Relaxed structures from a DFT study of Cl on O's site in La2O3 (Ia-3)

They can include metastable forms and reference structures, such as a clean host or a free molecule. Learned potentials proposed many of the starting structures, and made any amorphous part.

A periodic cell (ClLa32O47, charge +1), relaxed in r2SCAN with forces of up to 0.37 eV/Å left:
80
Lattice="0 0 -11.3787 0 11.3787 0 11.3787 0 0" pbc="T T T"
La 11.375 -0.001 -11.368
La 2.847 3.185 -11.366
La 8.516 8.217 -11.37
La 8.474 2.495 -11.341
La 11.375 5.763 -11.321
O 4.107 1.456 -10.254
O 7.262 4.226 -10.201
O 1.592 7.171 -10.211
O 9.792 9.923 -10.234
O 4.541 9.759 -9.953
O 10.206 1.584 -9.911
O 1.145 4.109 -9.909
O 6.854 7.244 -9.911
O 7.14 1.145 -9.815
O 4.218 4.525 -9.788
O 9.91 6.861 -9.767
O 1.461 10.21 -9.798
La 5.72 2.853 -8.904
La 0.001 8.509 -8.888
La 3.209 11.34 -8.58
La 8.816 11.363 -8.565
La 2.522 5.711 -8.538
La 8.224 5.665 -8.517
La 0.014 2.82 -8.192
La 5.687 8.505 -8.221
O 1.537 1.146 -7.331
O 4.238 6.83 -7.259
O 7.136 10.188 -7.278
O 4.66 1.521 -7.238
O 9.936 4.492 -7.216
O 10.14 9.693 -7.226
O 6.869 4.071 -7.132
O 1.149 7.282 -7.129
O 9.825 1.37 -6.864
O 1.64 4.232 -6.88
O 7.287 7.131 -6.863
O 4.106 9.887 -6.864
La 3.127 2.627 -5.942
La -0.001 11.124 -5.944
La 8.567 3.136 -5.652
La 5.74 5.697 -5.675
La 2.863 8.185 -5.687
La 8.501 8.822 -5.68
La 5.698 11.325 -5.687
La 0.021 5.655 -5.64
O 4.148 4.238 -4.571
O 7.264 1.439 -4.521
O 9.806 7.149 -4.528
O 1.612 9.956 -4.53
Cl 0.933 1.892 -4.422
O 4.165 1.193 -4.187
O 4.539 7.266 -4.22
O 6.858 9.774 -4.218
O 9.951 10.221 -4.196
O 10.183 4.135 -4.108
O 7.165 4.505 -4.09
O 1.47 6.859 -4.087
La 5.684 2.829 -3.179
La 0.004 8.546 -3.178
La 8.236 11.373 -2.864
La 3.177 5.681 -2.845
La 8.833 5.736 -2.837
La 2.568 11.34 -2.804
La 5.693 8.52 -2.517
La 11.217 3.028 -2.198
O 7.131 6.866 -1.576
O 4.22 10.226 -1.617
O 9.873 1.182 -1.531
O 6.834 1.565 -1.479
O 4.517 4.098 -1.473
O 1.446 4.61 -1.513
O 10.21 7.326 -1.452
O 1.184 9.813 -1.473
O 1.56 1.492 -1.209
O 4.093 7.145 -1.168
O 7.281 9.92 -1.179
O 9.695 4.321 -1.033
La 5.684 5.691 -0.001
La 2.846 8.848 -0.008
La 5.693 11.37 -0.022

A periodic cell (ClLa32O47, atomic moments summing to 0.4 μB), relaxed in r2SCAN:
80
Lattice="0 0 -11.3787 0 11.3787 0 11.3787 0 0" pbc="T T T"
La 8.523 8.221 -11.373
La 0 11.376 -11.359
La 8.455 2.498 -11.314
La 0.012 5.758 -11.308
O 4.09 1.47 -10.25
O 7.254 4.236 -10.197
O 1.606 7.16 -10.208
O 9.797 9.923 -10.232
O 4.541 9.766 -9.959
O 10.198 1.58 -9.909
O 1.151 4.089 -9.906
O 4.213 4.572 -9.901
O 6.868 7.257 -9.923
O 7.131 1.139 -9.8
O 9.923 6.865 -9.767
O 1.464 10.199 -9.801
La 5.66 2.915 -8.851
La 0.023 8.495 -8.875
La 3.215 11.342 -8.57
La 8.812 11.365 -8.558
La 2.576 5.644 -8.487
La 8.235 5.663 -8.517
La 0.014 2.824 -8.183
La 5.694 8.513 -8.226
O 1.53 1.138 -7.352
O 4.226 6.913 -7.284
O 7.151 10.178 -7.271
O 4.681 1.445 -7.24
O 9.939 4.501 -7.214
O 10.157 9.695 -7.214
O 6.964 4.051 -7.145
O 1.153 7.279 -7.116
O 9.825 1.367 -6.86
O 1.55 4.226 -6.85
O 7.274 7.116 -6.879
O 4.106 9.89 -6.857
La 3.153 2.671 -5.979
La 0 11.144 -5.927
La 5.662 5.62 -5.761
La 2.868 8.194 -5.687
La 8.496 8.8 -5.692
La 5.697 11.322 -5.685
La 8.572 3.134 -5.646
La 0.02 5.655 -5.641
O 7.274 1.43 -4.511
O 4.122 4.224 -4.493
O 9.797 7.154 -4.519
O 1.608 9.966 -4.524
Cl 0.95 1.924 -4.432
O 4.191 1.178 -4.173
O 4.525 7.255 -4.233
O 6.874 9.763 -4.217
O 9.946 10.22 -4.191
O 10.177 4.144 -4.096
O 7.15 4.495 -4.107
O 1.46 6.872 -4.078
La 5.682 2.83 -3.175
La 0.001 8.547 -3.173
La 8.232 11.372 -2.856
La 3.174 5.683 -2.849
La 8.814 5.734 -2.849
La 2.569 11.357 -2.814
La 5.689 8.52 -2.537
La 11.214 3.011 -2.212
O 7.138 6.885 -1.593
O 4.215 10.232 -1.623
O 9.867 1.175 -1.518
O 6.835 1.569 -1.465
O 4.527 4.102 -1.482
O 1.434 4.605 -1.516
O 10.215 7.321 -1.451
O 1.183 9.813 -1.469
O 1.553 1.487 -1.213
O 4.103 7.157 -1.181
O 7.277 9.924 -1.172
O 9.696 4.312 -1.034
La 5.688 0.005 -0.01
La 2.853 3.193 -0.003
La 5.694 5.696 -0.017
La 2.85 8.838 -0.005

A periodic cell (ClLa32O47, atomic moments summing to 0.4 μB), relaxed in r2SCAN with forces of up to 0.12 eV/Å left:
80
Lattice="0 0 -11.3787 0 11.3787 0 11.3787 0 0" pbc="T T T"
La 8.511 2.494 -11.376
La 2.861 3.186 -11.352
La 8.517 8.208 -11.377
La 0.004 5.752 -11.306
O 9.804 9.919 -10.264
O 4.128 1.45 -10.244
O 7.277 4.208 -10.206
O 1.602 7.162 -10.192
O 4.549 9.761 -9.957
O 10.2 1.571 -9.923
O 1.143 4.089 -9.899
O 6.858 7.234 -9.918
O 7.14 1.142 -9.829
O 4.237 4.519 -9.785
O 9.91 6.859 -9.762
O 1.466 10.209 -9.788
La 5.719 2.845 -8.875
La 0.006 8.488 -8.892
La 8.804 11.342 -8.584
La 3.213 11.358 -8.569
La 8.244 5.644 -8.516
La 2.528 5.683 -8.526
La 0.018 2.79 -8.199
La 5.689 8.494 -8.228
O 1.509 1.099 -7.34
O 4.25 6.821 -7.27
O 10.082 9.63 -7.269
O 7.113 10.191 -7.283
O 4.603 1.568 -7.182
O 9.951 4.448 -7.215
O 6.912 4.049 -7.14
O 1.18 7.282 -7.126
O 9.818 1.315 -6.894
O 1.637 4.2 -6.921
O 7.29 7.113 -6.884
O 4.108 9.889 -6.872
La 0.022 11.015 -6.023
La 2.993 2.621 -5.803
La 5.758 5.665 -5.687
La 2.886 8.175 -5.678
La 8.492 8.788 -5.69
La 5.682 11.336 -5.685
La 8.595 3.109 -5.646
La 0.088 5.588 -5.58
O 4.25 4.204 -4.604
O 7.268 1.418 -4.529
O 9.808 7.133 -4.51
O 1.624 9.933 -4.546
Cl 0.727 1.669 -4.412
O 4.564 7.239 -4.234
O 6.853 9.766 -4.225
O 9.946 10.178 -4.234
O 4.151 1.168 -4.142
O 10.148 4.125 -4.112
O 7.184 4.494 -4.093
O 1.488 6.919 -4.074
La 5.706 2.819 -3.188
La 0.007 8.535 -3.179
La 3.148 5.613 -2.895
La 8.264 11.368 -2.882
La 8.831 5.72 -2.841
La 2.553 11.328 -2.804
La 5.679 8.504 -2.524
La 11.332 3.082 -2.272
O 9.912 1.184 -1.56
O 7.13 6.861 -1.581
O 4.214 10.214 -1.612
O 6.864 1.55 -1.489
O 4.537 4.074 -1.48
O 1.179 9.81 -1.466
O 1.496 4.665 -1.404
O 10.209 7.318 -1.444
O 1.595 1.503 -1.205
O 4.103 7.139 -1.154
O 7.29 9.914 -1.189
O 9.74 4.306 -1.057
La 0.003 0.014 -0.002
La 5.684 5.677 -0.012
La 2.848 8.832 -0.01
La 5.7 11.369 -0.039

A periodic cell (ClLa64O95, charge +1), relaxed in r2SCAN:
160
Lattice="-11.3787 -11.3787 0 -11.3787 0 -11.3787 0 -11.3787 -11.3787" pbc="T T T"
O -12.966 -12.825 -21.623
O -15.925 -15.481 -21.295
O -18.542 -18.229 -21.174
La -13.947 -11.383 -19.96
La -14.569 -17.061 -19.913
La -17.088 -14.218 -19.595
La -11.357 -8.564 -19.575
O -15.634 -12.534 -18.658
O -9.836 -10.243 -18.707
O -18.096 -21.238 -18.611
O -18.532 -15.906 -18.648
O -12.617 -13.055 -18.606
O -15.937 -18.65 -18.528
O -21.111 -18.54 -18.263
O -15.492 -15.6 -18.239
O -12.93 -10.006 -18.248
La -19.633 -20.137 -17.312
La -11.381 -11.623 -17.318
La -14.237 -19.583 -17.065
La -17.038 -17.031 -17.056
La -11.395 -17.047 -17.075
La -19.917 -14.555 -17.068
La -14.274 -13.914 -17.069
La -11.343 -5.733 -17.017
O -15.5 -21.308 -15.903
O -18.613 -18.515 -15.947
O -12.976 -15.592 -15.901
O -9.766 -12.792 -15.908
O -15.484 -9.923 -15.901
Cl -10.455 -9.472 -15.805
O -12.539 -18.643 -15.614
O -18.226 -15.478 -15.596
O -15.908 -12.958 -15.601
O -12.812 -12.526 -15.575
O -7.215 -10.189 -15.562
O -15.604 -18.236 -15.468
O -21.279 -15.916 -15.468
O -9.922 -15.885 -15.481
O -12.574 -7.237 -15.475
La -17.07 -19.919 -14.558
La -11.382 -14.21 -14.56
La -19.575 -17.068 -14.218
La -13.889 -17.072 -14.217
La -14.526 -11.375 -14.241
La -8.817 -11.41 -14.175
La -3.168 -11.383 -14.217
La -13.931 -5.634 -14.217
La -11.382 -19.912 -13.903
La -17.054 -14.228 -13.891
La -5.697 -14.222 -13.897
La -11.53 -8.357 -13.578
O -12.844 -21.594 -12.965
O -9.916 -18.23 -12.97
O -15.595 -15.916 -12.954
O -18.523 -12.549 -12.976
O -7.167 -12.513 -12.982
O -10.203 -12.941 -12.851
O -12.881 -10.196 -12.903
O -9.93 -6.763 -12.885
O -12.523 -15.469 -12.846
O -21.59 -12.962 -12.84
O -15.916 -9.812 -12.847
O -4.539 -9.791 -12.85
O -6.856 -7.282 -12.848
O -12.555 -4.062 -12.824
O -15.455 -12.846 -12.558
O -9.815 -9.885 -12.578
O -12.962 -18.529 -12.537
O -18.642 -15.616 -12.542
O -7.284 -15.593 -12.537
O -4.125 -12.83 -12.534
O -13.053 -7.063 -12.416
La -8.54 -19.588 -11.381
La -17.05 -17.076 -11.373
La -11.375 -17.073 -11.382
La -5.704 -17.059 -11.381
La -14.212 -14.559 -11.375
La -19.899 -13.902 -11.4
La -8.542 -13.899 -11.366
La -17.059 -11.404 -11.402
La -11.387 -11.388 -11.358
La -5.694 -11.363 -11.377
La -2.844 -8.858 -11.388
La -8.525 -8.184 -11.361
La -14.248 -3.151 -11.372
La -14.281 -8.887 -11.333
La -11.385 -5.606 -11.318
O -18.639 -9.93 -10.253
O -9.798 -15.595 -10.222
O -12.958 -12.846 -10.21
O -7.283 -9.905 -10.223
O -4.099 -7.163 -10.205
O -15.504 -7.15 -10.211
O -9.781 -4.215 -10.204
O -10.229 -18.657 -9.916
O -15.884 -15.512 -9.91
O -18.203 -13.003 -9.939
O -6.858 -12.956 -9.928
O -12.537 -9.796 -9.91
O -1.171 -9.791 -9.915
O -10.229 -7.262 -9.909
O -12.834 -15.924 -9.785
O -9.922 -12.54 -9.793
O -15.599 -10.237 -9.802
O -4.245 -10.216 -9.808
O -7.149 -6.849 -9.784
O -12.859 -4.5 -9.774
O -9.906 -1.164 -9.8
La -17.046 -8.528 -8.915
La -11.374 -2.853 -8.901
La -11.384 -14.235 -8.849
La -5.684 -8.532 -8.846
La -8.864 -17.05 -8.55
La -19.534 -11.426 -8.58
La -13.889 -11.389 -8.518
La -8.215 -11.368 -8.534
La -8.858 -5.69 -8.52
La -3.145 -5.723 -8.516
La -11.387 -8.527 -8.2
La -5.664 -2.881 -8.21
O -15.59 -12.569 -7.268
O -9.922 -10.21 -7.276
O -12.859 -6.841 -7.274
O -7.142 -4.549 -7.263
O -6.858 -9.79 -7.152
O -1.428 -6.892 -7.216
O -10.235 -15.508 -7.134
O -12.532 -12.961 -7.148
O -4.484 -7.317 -7.126
O -10.212 -4.065 -7.148
O -7.291 -12.839 -6.856
O -7.252 -1.494 -6.858
O -12.972 -9.911 -6.843
O -9.806 -7.135 -6.842
O -4.084 -4.255 -6.848
La -14.201 -13.915 -5.689
La -11.379 -11.374 -5.684
La -5.709 -11.375 -5.687
La -8.543 -8.855 -5.688
La -5.671 -5.717 -5.688
La -8.506 -3.187 -5.683
La -5.665 -0.055 -5.687
La -2.799 -8.239 -5.643
O -9.796 -12.843 -4.531
O -7.276 -7.151 -4.528
O -1.56 -4.235 -4.533
O -10.219 -9.794 -4.228
O -6.833 -4.115 -4.226
O -4.516 -1.607 -4.222
O -12.839 -12.543 -4.101
O -7.158 -10.209 -4.105
O -4.219 -6.856 -4.1
La -11.372 -14.219 -3.168
La -5.692 -8.53 -3.167
La -8.862 -11.379 -2.85
La -8.209 -5.687 -2.846
O -4.255 -4.499 -1.58
O -6.853 -7.266 -1.462
O -9.795 -9.913 -1.17
La -11.372 -11.366 -0.007

A periodic cell (ClLa64O95, atomic moments summing to 0.4 μB), relaxed in r2SCAN with forces of up to 0.13 eV/Å left:
160
Lattice="-11.3787 -11.3787 0 -11.3787 0 -11.3787 0 -11.3787 -11.3787" pbc="T T T"
La -22.74 -22.743 -22.746
O -12.96 -12.826 -21.611
O -18.545 -18.185 -21.28
O -15.909 -15.471 -21.299
La -14.549 -17.063 -19.904
La -13.938 -11.388 -19.944
La -17.084 -14.213 -19.59
La -11.351 -8.564 -19.562
O -18.546 -15.824 -18.666
O -9.844 -10.256 -18.709
O -18.065 -21.318 -18.609
O -12.611 -13.061 -18.583
O -15.624 -12.533 -18.639
O -15.821 -18.664 -18.54
O -21.208 -18.549 -18.226
O -15.505 -15.614 -18.246
O -12.934 -10.004 -18.234
La -19.589 -20.085 -17.357
La -11.387 -11.612 -17.293
La -14.221 -19.589 -17.057
La -17.115 -17.115 -17.135
La -11.385 -17.051 -17.062
La -19.91 -14.553 -17.059
La -14.287 -13.936 -17.058
La -11.348 -5.735 -17.012
O -15.486 -21.317 -15.89
O -18.633 -18.534 -15.852
O -12.968 -15.595 -15.895
O -9.77 -12.793 -15.901
O -15.479 -9.923 -15.891
Cl -10.428 -9.45 -15.8
O -12.527 -18.635 -15.599
O -18.234 -15.497 -15.601
O -15.911 -12.962 -15.594
O -12.818 -12.536 -15.553
O -15.606 -18.252 -15.48
O -21.286 -15.915 -15.454
O -9.916 -15.881 -15.473
O -7.184 -10.205 -15.542
O -12.584 -7.247 -15.463
La -17.066 -19.92 -14.542
La -11.379 -14.215 -14.544
La -19.572 -17.069 -14.211
La -13.902 -17.072 -14.222
La -14.538 -11.378 -14.229
La -8.807 -11.402 -14.18
La -3.159 -11.384 -14.212
La -13.926 -5.642 -14.212
La -11.38 -19.91 -13.894
La -17.058 -14.242 -13.897
La -5.69 -14.221 -13.892
La -11.542 -8.378 -13.574
O -12.838 -21.598 -12.954
O -9.915 -18.225 -12.969
O -18.521 -12.553 -12.969
O -7.168 -12.509 -12.979
O -15.596 -15.92 -12.944
O -12.889 -10.211 -12.882
O -9.936 -6.78 -12.876
O -12.527 -15.471 -12.833
O -21.587 -12.963 -12.83
O -10.203 -12.944 -12.838
O -15.922 -9.81 -12.833
O -4.529 -9.798 -12.832
O -6.852 -7.287 -12.811
O -12.545 -4.069 -12.818
O -7.284 -15.586 -12.551
O -9.814 -9.889 -12.57
O -12.966 -18.528 -12.533
O -18.632 -15.616 -12.525
O -15.456 -12.852 -12.547
O -4.123 -12.826 -12.522
O -13.053 -7.071 -12.4
La -8.527 -19.58 -11.388
La -11.361 -17.076 -11.36
La -5.696 -17.053 -11.392
La -14.215 -14.566 -11.36
La -19.892 -13.902 -11.391
La -8.542 -13.912 -11.352
La -17.057 -11.391 -11.38
La -5.696 -11.365 -11.369
La -2.838 -8.86 -11.378
La -5.668 -5.7 -11.361
La -14.238 -3.147 -11.369
La -11.382 -11.392 -11.341
La -14.302 -8.887 -11.299
La -8.527 -8.189 -11.346
La -11.379 -5.612 -11.316
O -9.788 -15.606 -10.215
O -12.952 -12.854 -10.203
O -18.648 -9.918 -10.244
O -7.284 -9.909 -10.212
O -4.095 -7.167 -10.192
O -15.512 -7.138 -10.2
O -9.775 -4.22 -10.194
O -10.22 -18.679 -9.91
O -15.885 -15.516 -9.895
O -18.198 -13.003 -9.929
O -6.859 -12.953 -9.924
O -12.54 -9.798 -9.895
O -1.178 -9.799 -9.907
O -10.227 -7.261 -9.894
O -12.83 -15.932 -9.774
O -9.919 -12.55 -9.778
O -15.602 -10.241 -9.782
O -4.243 -10.224 -9.792
O -7.148 -6.847 -9.768
O -12.841 -4.496 -9.772
O -9.901 -1.173 -9.795
La -17.101 -8.467 -8.856
La -11.368 -2.85 -8.89
La -11.364 -14.261 -8.833
La -5.685 -8.534 -8.841
La -19.528 -11.418 -8.564
La -8.817 -17.116 -8.496
La -13.896 -11.395 -8.508
La -8.211 -11.374 -8.522
La -8.85 -5.693 -8.507
La -3.14 -5.725 -8.503
La -11.382 -8.53 -8.188
La -5.665 -2.883 -8.197
O -15.583 -12.588 -7.261
O -9.915 -10.213 -7.269
O -12.82 -6.83 -7.269
O -7.138 -4.557 -7.255
O -1.452 -6.897 -7.207
O -10.23 -15.517 -7.113
O -12.519 -12.97 -7.141
O -6.852 -9.787 -7.144
O -4.495 -7.319 -7.121
O -10.207 -4.067 -7.141
O -7.252 -1.514 -6.85
O -7.287 -12.815 -6.837
O -12.96 -9.922 -6.838
O -9.792 -7.137 -6.829
O -4.083 -4.26 -6.838
La -14.193 -13.915 -5.684
La -11.374 -11.381 -5.682
La -5.702 -11.374 -5.676
La -8.54 -8.862 -5.679
La -5.668 -5.717 -5.679
La -8.502 -3.185 -5.68
La -5.665 -0.059 -5.675
La -2.804 -8.234 -5.635
O -9.793 -12.84 -4.518
O -7.273 -7.154 -4.531
O -1.57 -4.231 -4.513
O -10.223 -9.794 -4.221
O -6.83 -4.112 -4.225
O -4.498 -1.619 -4.209
O -12.831 -12.54 -4.095
O -7.159 -10.214 -4.098
O -4.224 -6.857 -4.089
La -11.367 -14.221 -3.162
La -5.692 -8.54 -3.165
La -8.862 -11.38 -2.84
La -8.202 -5.688 -2.846
O -4.239 -4.486 -1.592
O -6.843 -7.262 -1.491
O -9.797 -9.916 -1.169

A periodic cell (ClLa32O47, charge +1), relaxed in HSE06:
80
Lattice="0 0 -11.3787 0 11.3787 0 11.3787 0 0" pbc="T T T"
La 2.846 3.188 -11.366
La 5.688 5.694 -11.377
La 8.517 8.213 -11.375
La 11.373 11.376 -11.369
La 8.48 2.492 -11.338
La 11.376 5.759 -11.323
O 4.111 1.456 -10.251
O 7.256 4.22 -10.2
O 1.586 7.169 -10.206
O 9.796 9.921 -10.234
O 4.539 9.763 -9.951
O 10.209 1.579 -9.911
O 1.146 4.113 -9.91
O 6.856 7.245 -9.911
O 7.145 1.145 -9.82
O 4.219 4.523 -9.792
O 9.911 6.863 -9.77
O 1.463 10.211 -9.803
La 5.719 2.851 -8.902
La 0.002 8.513 -8.888
La 3.209 11.342 -8.577
La 8.828 11.363 -8.564
La 2.518 5.704 -8.533
La 8.217 5.663 -8.52
La 0.019 2.818 -8.192
La 5.688 8.503 -8.216
O 1.532 1.141 -7.322
O 4.234 6.833 -7.259
O 7.14 10.188 -7.28
O 4.642 1.53 -7.228
O 9.937 4.489 -7.218
O 10.153 9.707 -7.22
O 6.866 4.075 -7.133
O 1.155 7.284 -7.131
O 9.822 1.378 -6.868
O 1.637 4.229 -6.879
O 7.282 7.127 -6.863
O 4.113 9.889 -6.865
La 3.111 2.619 -5.923
La 11.364 11.137 -5.926
La 8.562 3.148 -5.651
La 5.734 5.696 -5.678
La 2.868 8.184 -5.687
La 8.507 8.822 -5.695
La 5.703 11.329 -5.693
La 0.02 5.662 -5.648
O 4.149 4.234 -4.569
O 7.26 1.442 -4.519
O 9.807 7.151 -4.53
O 1.605 9.96 -4.527
Cl 0.931 1.892 -4.416
O 4.164 1.19 -4.182
O 4.542 7.264 -4.219
O 6.862 9.773 -4.228
O 9.941 10.212 -4.191
O 10.187 4.143 -4.114
O 7.161 4.511 -4.092
O 1.472 6.861 -4.093
La 5.688 2.832 -3.181
La 0.002 8.541 -3.183
La 8.223 11.375 -2.862
La 3.184 5.686 -2.842
La 8.839 5.735 -2.844
La 2.565 11.332 -2.796
La 5.696 8.521 -2.517
La 11.226 3.017 -2.212
O 7.132 6.866 -1.576
O 4.216 10.222 -1.613
O 9.87 1.182 -1.528
O 6.834 1.568 -1.475
O 4.519 4.103 -1.472
O 1.446 4.605 -1.514
O 10.21 7.319 -1.454
O 1.183 9.81 -1.473
O 1.559 1.488 -1.212
O 4.101 7.149 -1.165
O 7.274 9.919 -1.179
O 9.711 4.309 -1.05
La 2.845 8.848 -0.004
La 5.692 11.371 -0.024

A periodic cell (ClLa32O47, net moment 1 μB), relaxed in HSE06 with forces of up to 0.13 eV/Å left:
80
Lattice="0 0 -11.3787 0 11.3787 0 11.3787 0 0" pbc="T T T"
La 8.524 8.213 -11.377
La 11.375 11.373 -11.361
La 8.457 2.492 -11.315
La 0.015 5.754 -11.31
O 4.093 1.466 -10.249
O 7.247 4.231 -10.198
O 1.601 7.164 -10.213
O 9.8 9.919 -10.234
O 4.543 9.773 -9.953
O 10.198 1.572 -9.91
O 1.154 4.09 -9.905
O 4.211 4.571 -9.904
O 6.868 7.256 -9.924
O 7.137 1.136 -9.806
O 9.927 6.864 -9.77
O 1.465 10.202 -9.804
La 5.655 2.915 -8.854
La 0.027 8.496 -8.88
La 3.218 11.344 -8.564
La 8.818 11.359 -8.563
La 2.573 5.639 -8.484
La 8.228 5.661 -8.52
La 0.014 2.819 -8.182
La 5.694 8.508 -8.22
O 1.525 1.134 -7.339
O 4.221 6.913 -7.282
O 7.153 10.175 -7.27
O 4.67 1.453 -7.233
O 6.962 4.056 -7.15
O 9.938 4.499 -7.219
O 10.162 9.699 -7.209
O 1.156 7.28 -7.118
O 9.818 1.369 -6.869
O 1.544 4.226 -6.851
O 7.271 7.114 -6.88
O 4.114 9.89 -6.856
La 3.144 2.67 -5.969
La 11.36 11.15 -5.915
La 5.658 5.618 -5.763
La 8.568 3.143 -5.654
La 2.869 8.194 -5.689
La 8.494 8.805 -5.691
La 5.697 11.327 -5.69
La 0.016 5.661 -5.65
O 7.272 1.433 -4.512
O 4.125 4.224 -4.489
O 9.796 7.157 -4.518
O 1.599 9.971 -4.524
Cl 0.947 1.923 -4.426
O 4.189 1.176 -4.171
O 4.523 7.254 -4.233
O 6.87 9.765 -4.221
O 9.938 10.213 -4.183
O 10.176 4.147 -4.104
O 7.151 4.496 -4.112
O 1.461 6.873 -4.085
La 5.684 2.834 -3.18
La -0.001 8.543 -3.175
La 8.822 5.73 -2.857
La 8.219 11.373 -2.856
La 3.178 5.685 -2.845
La 2.569 11.347 -2.808
La 5.692 8.516 -2.534
La 11.213 3.009 -2.214
O 7.14 6.882 -1.593
O 4.217 10.232 -1.622
O 9.864 1.174 -1.519
O 6.831 1.569 -1.464
O 4.526 4.105 -1.482
O 1.435 4.598 -1.513
O 10.216 7.313 -1.452
O 1.184 9.809 -1.467
O 1.549 1.484 -1.221
O 4.108 7.163 -1.18
O 7.272 9.92 -1.173
O 9.704 4.305 -1.045
La 5.691 0.005 -0.01
La 2.853 3.192 -0.001
La 5.692 5.695 -0.017
La 2.854 8.848 0

A periodic cell (ClLa32O47, charge +1), relaxed in DD-RSH-CAM with forces of up to 0.19 eV/Å left:
80
Lattice="0 0 -11.3787 0 11.3787 0 11.3787 0 0" pbc="T T T"
La 2.851 3.196 -11.365
La 8.517 8.206 -11.373
La 11.376 11.372 -11.367
La 8.475 2.483 -11.343
La 0.002 5.764 -11.319
O 4.115 1.457 -10.25
O 7.259 4.22 -10.196
O 1.586 7.17 -10.203
O 9.8 9.919 -10.233
O 10.207 1.577 -9.912
O 1.147 4.113 -9.909
O 6.854 7.242 -9.912
O 4.531 9.764 -9.947
O 7.145 1.15 -9.821
O 4.219 4.526 -9.796
O 9.91 6.862 -9.774
O 1.465 10.204 -9.802
La 5.715 2.855 -8.912
La 11.377 8.506 -8.896
La 3.213 11.346 -8.577
La 8.83 11.361 -8.572
La 2.512 5.702 -8.534
La 8.21 5.67 -8.519
La 0.023 2.813 -8.181
La 5.691 8.511 -8.211
O 1.53 1.137 -7.323
O 4.232 6.843 -7.262
O 7.143 10.189 -7.274
O 4.641 1.538 -7.228
O 9.936 4.486 -7.219
O 10.157 9.713 -7.215
O 6.872 4.081 -7.136
O 1.159 7.283 -7.132
O 9.817 1.372 -6.879
O 1.643 4.228 -6.885
O 7.278 7.131 -6.864
O 4.115 9.891 -6.868
La 3.113 2.61 -5.921
La 11.358 11.142 -5.917
La 8.566 3.153 -5.653
La 0.024 5.659 -5.653
La 5.73 5.699 -5.682
La 2.87 8.178 -5.685
La 8.501 8.828 -5.69
La 5.702 11.328 -5.693
O 4.156 4.233 -4.572
O 7.259 1.443 -4.519
O 9.809 7.149 -4.528
O 1.599 9.956 -4.525
Cl 0.927 1.895 -4.411
O 4.172 1.194 -4.181
O 4.54 7.26 -4.215
O 6.859 9.777 -4.224
O 9.938 10.202 -4.19
O 10.182 4.151 -4.114
O 7.163 4.513 -4.103
O 1.471 6.861 -4.098
La 5.692 2.837 -3.187
La 0.005 8.539 -3.187
La 8.218 0.001 -2.863
La 3.185 5.685 -2.843
La 8.844 5.732 -2.84
La 2.558 11.33 -2.799
La 5.689 8.525 -2.508
La 11.228 3.012 -2.212
O 7.131 6.872 -1.576
O 4.209 10.228 -1.611
O 9.869 1.182 -1.519
O 6.829 1.559 -1.476
O 4.514 4.107 -1.477
O 1.446 4.601 -1.506
O 10.206 7.316 -1.456
O 1.19 9.81 -1.472
O 1.559 1.486 -1.209
O 4.103 7.146 -1.168
O 7.273 9.918 -1.183
O 9.724 4.301 -1.052
La 5.69 5.69 -0.002
La 2.847 8.851 -0.004
La 5.692 11.366 -0.019

A periodic cell (ClLa32O47, net moment 1 μB), relaxed in DD-RSH-CAM:
80
Lattice="0 0 -11.3787 0 11.3787 0 11.3787 0 0" pbc="T T T"
La 11.374 11.369 -11.362
La 8.457 2.483 -11.312
La 0.016 5.756 -11.309
O 4.098 1.473 -10.244
O 7.245 4.228 -10.192
O 1.595 7.162 -10.209
O 9.8 9.917 -10.231
O 4.533 9.774 -9.954
O 10.199 1.569 -9.91
O 1.158 4.095 -9.903
O 4.213 4.571 -9.904
O 6.869 7.256 -9.924
O 7.14 1.136 -9.807
O 9.925 6.865 -9.774
O 1.463 10.196 -9.805
La 5.653 2.919 -8.858
La 0.022 8.493 -8.887
La 3.217 11.348 -8.568
La 8.825 11.361 -8.564
La 2.569 5.635 -8.48
La 8.222 5.665 -8.519
La 0.018 2.818 -8.177
La 5.692 8.515 -8.216
O 1.526 1.137 -7.342
O 4.221 6.921 -7.281
O 7.153 10.175 -7.268
O 4.672 1.451 -7.237
O 6.968 4.062 -7.151
O 9.939 4.496 -7.216
O 10.165 9.701 -7.208
O 1.16 7.274 -7.123
O 9.822 1.368 -6.872
O 1.546 4.225 -6.854
O 7.265 7.117 -6.884
O 4.114 9.895 -6.858
La 3.159 2.671 -5.98
La 11.358 11.144 -5.918
La 5.655 5.616 -5.765
La 8.565 3.151 -5.651
La 0.019 5.66 -5.651
La 2.868 8.189 -5.69
La 8.49 8.811 -5.692
La 5.699 11.329 -5.688
O 7.272 1.433 -4.505
O 4.13 4.224 -4.488
O 9.794 7.154 -4.518
O 1.596 9.968 -4.52
Cl 0.949 1.923 -4.426
O 4.192 1.181 -4.176
O 4.519 7.253 -4.232
O 6.872 9.765 -4.218
O 9.936 10.208 -4.187
O 10.174 4.152 -4.104
O 7.15 4.493 -4.114
O 1.462 6.873 -4.089
La 5.682 2.833 -3.183
La 11.377 8.539 -3.183
La 8.829 5.73 -2.854
La 8.214 11.373 -2.853
La 3.185 5.687 -2.849
La 2.566 11.343 -2.804
La 5.69 8.516 -2.525
La 11.215 3.009 -2.212
O 7.14 6.885 -1.593
O 4.21 10.228 -1.616
O 9.862 1.179 -1.513
O 6.833 1.565 -1.461
O 4.524 4.111 -1.483
O 1.437 4.596 -1.507
O 10.212 7.311 -1.454
O 1.186 9.808 -1.471
O 1.547 1.482 -1.218
O 4.109 7.16 -1.181
O 7.266 9.92 -1.173
O 9.711 4.298 -1.048
La 5.688 0.006 -0.007
La 2.855 3.201 -0.001
La 5.692 5.696 -0.015
La 8.523 8.208 0
La 2.846 8.847 0
